Within r2SCAN meta-GGA, monoclinic ZrW2TiC4 (C2/m, No. 12) is found to have a formation energy of -0.53 eV/atom.
In the lab, NbIrSi (Pnma) shows a volume of 14.76 Å³/atom (diffraction). Within HSE06 hybrid DFT, orthorhombic NbIrSi (Pnma, No. 62) is found to have a volume of 14.6 Å³/atom.
Within GFN1-xTB (tight binding), orthorhombic Al5As4Sb (Imm2, No. 44) (+2.4% equibiaxial strain in (001)) is found to have a volume of 22.7 Å³/atom.
Within optB86b-vdW, orthorhombic CO2 (Cmce, No. 64) (0.5 GPa) is found to have an electron effective mass of 0.74 m_e.
monoclinic MgCu2SiSSe3 (Cm, No. 8) was studied in PET-MAD-S 1.6 (machine-learned potential), where its lowest optical phonon at the zone centre (negative if imaginary) equals 61.53 cm⁻¹.
hexagonal Hf3RhFe2Al3 (P-62m, No. 189) was studied in rev-vdW-DF2, where its density of states within about 0.2 eV of the Fermi level equals 0.785 states/eV per atom.
orthorhombic IrCo5Al6 (Cmmm, No. 65) was studied in PBEsol+SOC, where its density of states within about 0.4 eV of the Fermi level equals 0.451 states/eV per atom.
tetragonal CdCu8 (I4/mmm, No. 139) was studied in DFT (PBEsol), where its bulk modulus equals 151 GPa.
Within r2SCAN meta-GGA, BaIrPb (P4/nmm) is found to have a volume of 29.6 Å³/atom.
Within DFT (PBEsol), MgTaPd6 (P4/mmm) is found to have a density of states within about 0.2 eV of the Fermi level of 0.487 states/eV per atom, a shear modulus (Hill average) of 81.35 GPa, a Young's modulus (Hill average) of 212.6 GPa, an elastic constant C11 of 256.2 GPa, an elastic constant C12 of 155.4 GPa and an elastic constant C13 of 146.8 GPa.
orthorhombic Cs2AuBi (Cmcm, No. 63) (+1.5% equibiaxial strain in (100)) was studied in DFT (PBEsol), where its volume equals 43.4 Å³/atom.
Co6PtPd (P4/mmm) (+3.6% uniaxial strain along [110]) was studied in PBEsol+DMFT, where its largest lasting moment of a d shell in the paramagnet equals 1.252 μB, its largest instantaneous moment of a d shell equals 1.764 μB and its mass enhancement of the quasiparticles equals 2.986.
orthorhombic Lu2Co3NiSi4 (Ibam, No. 72) (Ibam atomic arrangement with 25% mixed pairs) was studied in HISS (remark: doubtful: it includes the strain energy of another functional's geometry), where its energy relative to the C222 order equals -19.45 meV/atom.
Within r2SCAN meta-GGA, W10O29 (P2/m) (+2.4% shear strain between [001] and [010]) is found to have a computed band gap of 0.00 eV.
When unstrained Ti (P63/mmc) is measured, the band gap is 0 eV (a metal, no gap). Within r2SCAN meta-GGA, omega-Ti (shear strain of +3.6% between the [11-20] and [1-100] directions) is found to have a computed band gap of 0.00 eV.
tetragonal NpAsS (P4/nmm, No. 129) (+0.5% equibiaxial strain in (001)) was studied in DFT (PBEsol), where its strain normal to the (001) plane equals -0.188 %.
Within DFT (PBEsol), tetragonal Co2PdNi4 (I4mm, No. 107) is found to have a lattice constant a of 2.510 Å, a lattice constant c of 24.61 Å, a density of 9.832 g/cm³ and a mean distance to the nearest neighbour of 2.452 Å.
orthorhombic V2SSe3 (Pmn21, No. 31) was studied in rev-vdW-DF2, where its spin polarisation near the Fermi level equals 2.29 % and its largest spin moment on one atom equals 0.545 μB.
Within BLYP, orthorhombic CaZrO3 (Pnma, No. 62) (4 GPa) is found to have a computed band gap of 4.17 eV.
Within GW (G0W0@HSE06), CuHg2AlTe4 (Pmn21) is found to have a computed band gap of 0.91 eV.
Within r2SCAN meta-GGA, monoclinic CuAgCdSiSe2Te2 (C2, No. 5) is found to have an electron effective mass of 0.10 m_e.
Within HSE03, tetragonal RbKCu2F6 (I422, No. 97) (4 GPa) (remark: doubtful) is found to have a magnetic moment of 0.20 μB/atom.
rhombohedral CdHg2Zn2S5 (R3m, No. 160) was studied in HSE06 hybrid DFT, where its computed band gap equals 1.25 eV.
Within r2SCAN meta-GGA, KLi2LaBi2 (P-3m1) is found to have a formation energy of -0.86 eV/atom.